| Crystal | Space group | Case | Method | Remark | Result | lab value |
|---|---|---|---|---|---|---|
| BaCaTi2O6 | P4/mmm | - | HSEsol | - | calculated lowest direct bandgap 3.465 eV | - |
| IrCu | R-3m | - | DFT (PBEsol) | - | volume per atom 13.0 Å^3/atom | - |
| hexagonal beryllium selenide (BeSe) | P6_3/mmc, No. 194 | - | DFT-LDA | without LO-TO splitting | top zone-centre optical mode 518 cm^-1 | BeSe (F-43m): highest zone-centre phonon = 501 cm⁻¹ (film, Raman scattering) |
| hexagonal CoCu intermetallic | P-6m2, No. 187 | +1.6% [11-20] uniaxial strain | DFT (PBEsol) | - | a-axis lattice constant 2.453 angstrom; cell length c 4.153 angstrom; density 9.291 g/cc; average nearest-neighbor distance 2.453 angstrom; minimum first-shell distance around Co 2.453 angstrom; distance from Co to its farthest first-shell neighbor 2.527 angstrom | - |
| rhombohedral Sn4S3Te | R-3m, No. 166 | - | DFT-LDA | doubtful: it includes the strain energy of another functional's geometry | E_f -0.43 eV atom⁻¹ | - |
| monoclinic Pb5Si3C4 | Pm, No. 6 | - | PET-OMat-S (machine-learned potential) | - | E_f 0.83 eV atom⁻¹ | - |
| trigonal Se | P3_221, No. 154 | +3% [11-20] uniaxial strain | DFT-LDA | - | calculated Eg 0.47 eV | unstrained Se (hexagonal selenium, P3121): band gap = 1.8 eV (quoted experimental value) |
| orthorhombic NbV2W3 intermetallic | Cmmm, No. 65 | - | SevenNet-l3i5 (machine-learned potential) | - | polycrystalline shear modulus in the Voigt-Reuss-Hill approximation 58.56 GPa; E_Hill 163.8 GPa | - |